First-principles data

| Crystal | Symmetry | lab value | Functional | Result |
|---|---|---|---|---|
| half-Heusler MgPdSb | - | - | PBEsol | cell volume per atom 20.5 Å³ per atom |
| hexagonal diamond silicon | - | band gap 1.2 eV (4-layer polytype, optical transmission) | GW (G₀W₀@LDA) | calculated band gap 1.00 eV |
| RhPtAgAl$_{3}$ | P4mm, no. 99 | - | PBEsol | calculated density 9.325 g/cm^3; average distance from each atom to its closest neighbor 2.620 Å; cell parameter a 3.054 Å; unit-cell edge length c 9.293 Å; ⟨d$_{NN}$⟩ (Ag site, 8-fold coordination) 2.759 Å |
| germanium triphosphide | R$\bar{3}$m, no. 166 | - | r2SCAN | E$_{f}$ 0.03 eV atom⁻¹ |
| L12 Pt$_{3}$Pb | - | a = 4.05 Å (AuCu3 I type (L1_2)) | PBEsol | calculated density 19.65 g/cm^3; average distance from each atom to its closest neighbor 2.872 Å; cell parameter a 4.061 Å; ⟨d$_{NN}$⟩ (Pt site, 12-fold coordination) 2.872 Å |
| RuRhAgAl | F$\bar{4}$3m, no. 216 | - | PBEsol | lowest zone-center optical phonon frequency (negative if imaginary) 153.0 1/cm |
| hafnium silicate | I4$_{1}$/amd, no. 141 | volume 10.73 Å³/atom (diffraction) | PBE | cell volume per atom 11.1 Å³ per atom |
| AlBAs2 | P-4m2 | - | GW (G₀W₀@PBE) | calculated lowest direct bandgap 1.308 eV |